1. NiPtGeSi (P2₁), (100) in-plane biaxial strain of +2%: PBEsol volume per atom 14 Å³ per atom
2. Cd₂PbSSe₂ (P-3m1), (0001) in-plane biaxial strain of +3.6%: WC volume per atom 24 Å³ per atom
3. GaBiSe₂Te (P3m1), at a pressure of 1.5 GPa: r2SCAN+D3(BJ) volume per atom 26 Å³ per atom
4. Mg₂GeSnN₄ (Pc): PBE volume per atom 13 Å³ per atom
5. Ta10Ge3Si3 (Fmm2), +2% uniaxial strain along [001]: PET-OMat-S (machine-learned potential) volume per atom 17 Å³ per atom
6. HgCdTe₂ (P3m1): PBE volume per atom 37 Å³ per atom
7. InAs (indium arsenide), +2% [001] uniaxial strain: PET-OMAD-S (machine-learned potential) volume per atom 28 Å³ per atom [measured: unstrained InAs (F-43m): volume 27.79 Å³/atom (diffraction)]
8. Pt2Mo-type Ni₂V (Immm), -3% [010] uniaxial strain: MEAM (force field) (remark: doubtful: it relaxed to a cell whose proportions differ from the given one's by over 8%) volume per atom 12 Å³ per atom [measured: unstrained Ni2V (Immm): volume 11.57 Å³/atom (diffraction)]
9. TeSO6 (R-3): TPSS volume per atom 10 Å³ per atom
10. NbTaAg₂O₆ (R3): PET-OMat-S (machine-learned potential) volume per atom 13 Å³ per atom
11. GeSiCSn (Cm), +1.5% biaxial strain in the (100) plane: LDA volume per atom 18 Å³ per atom
12. Al₁₀Co₃PtRh (Pm): PET-OMAD-S (machine-learned potential) volume per atom 16 Å³ per atom
13. Cu₂Au (I4/mmm), -0.5% [110] uniaxial strain: EAM (force field) volume per atom 13 Å³ per atom
14. CuPt-ordered AlInP₂, (0001) in-plane biaxial strain of -3%: PBEsol+D3(BJ) volume per atom 21 Å³ per atom
15. SnHfO₄ (P-4m2): optB88-vdW volume per atom 12 Å³ per atom
16. CaB₆ (calcium hexaboride) (Pm-3m): r2SCAN volume per atom 10 Å³ per atom [measured: volume 10.21 Å³/atom (diffraction)]
17. In₈AsPSb₆ (Imm2), +1.5% [100] uniaxial strain: PBE volume per atom 35 Å³ per atom
18. GeBi₂Sb₂S₇ (P-3m1): rev-vdW-DF2 volume per atom 24 Å³ per atom
19. Pd₃Ti₃GeSi₂ (P-62m), (0001) in-plane biaxial strain of -3.6%: PET-OMat-S (machine-learned potential) volume per atom 15 Å³ per atom
20. NaCsH₂O₂ (Pm): PBEsol volume per atom 18 Å³ per atom
21. Ga₂NP (P-4m2), -3.6% [100] uniaxial strain: PET-MAD-S 1.6 (machine-learned potential) volume per atom 15 Å³ per atom
22. WTaSSe₃ (P3m1), (0001) in-plane biaxial strain of +1.5%: PBE+D3(BJ) volume per atom 20 Å³ per atom
23. β-lutetium borate: PBEsol volume per atom 11 Å³ per atom [measured: volume 11.31 Å³/atom (diffraction)]
24. YMg₂CAs (P4mm): SCAN volume per atom 19 Å³ per atom